Calculated properties

1. 2H-gallium arsenide: r2SCAN average nearest-neighbor distance 2.451 Å, cell length a 3.994 Å, lattice constant c 6.587 Å, average nearest-neighbor distance around Ga (CN = 4) 2.454 Å; vs observed: a = 3.989, c = 6.564 Å (powder)
2. Ba2FeO6Ru (Fm-3m): HSE06 (remark: doubtful: two programs disagree under PBEsol) average nearest-neighbor distance 2.142 Å